Benchmark for telluropalladinite (Pd9Te4)

Density: calculated: r2SCAN 10.29 g/cm³ | lab: 10.25 g/cm³ (telluropalladinite); 10.62 g/cm³ (telluropalladinite, calculated from X-ray cell); 10.64 g/cm³ (telluropalladinite, calculated from cell, X-ray)
Volume: calculated: r2SCAN 18.22 Å³/atom | lab: 17.66 Å³/atom (diffraction)